Calculated properties

[DFT (PBEsol)] In3GaSe4, sheet (remark: doubtful): IP = 6.01 eV
[PBE0@PBE] Mg3SSe2 (P3m1, no. 156), (11-20)-oriented surface, 6.2 Å thick layer: IP = 6.98 eV
[DFT (PBEsol)] GaAlP2 (P3m1, no. 156), (11-20)-oriented surface, 11.5 Å thick layer: IP = 5.58 eV
[DFT (PBEsol)] WZ InAs, (10-10)-oriented surface, 14.9 Å thick layer: IP = 4.86 eV; vs observed: InAs (F-43m): ionisation energy 5.31 eV (photothreshold)
[DFT (PBE)] ScZnAlO4 (R3m), (11-20) surface, 8.0 Å film: IP = 5.74 eV
[HSE06@PBE] Mo4TeS3Se4, atomically thin sheet (remark: doubtful): IP = 5.28 eV
[DFT-LDA] orthorhombic perovskite NaMgF3, (001)-oriented surface, 5.4 Å thick layer: IP = 8.10 eV
[PBEsol+D3(BJ)] GaS (R-3m, no. 166), atomically thin sheet, 1 layer thick: IP = 6.32 eV; vs observed: GaS (P63/mmc): ionisation energy 6.5 eV (ultraviolet photoemission in ultrahigh vacuum)
[DFT (PBEsol)] Bi2Te3, neutral vacancy on the tellurium sublattice (6-fold site) in a sheet, 35-atom supercell: IP = 4.69 eV
[r2SCAN meta-GGA] MgCdCl4 (C2/m), sheet, 1 layer: IP = 8.30 eV
[DFT (PBEsol)] BiSb3Se6, neutral bismuth on the antimony site (site 1 of 3) in a sheet, 20-atom supercell: IP = 5.51 eV
[DFT (PBEsol)] Sc3Ga2N5 (I4/mmm, no. 139), (110)-oriented surface, 8.8 Å thick layer: IP = 3.95 eV